Computed values

Crystal	Space group	Functional	Computed band gap [eV]	experiment
In₆S₇	P2₁/m	DFT-HSE06	0.81	band gap = 0.64 eV (single crystal, electrical conductivity and Hall coefficient against temperature)
In₈Ge₆O₂₁(BO₃)(PO₄)	P1	DFT-r2SCAN	2.17	-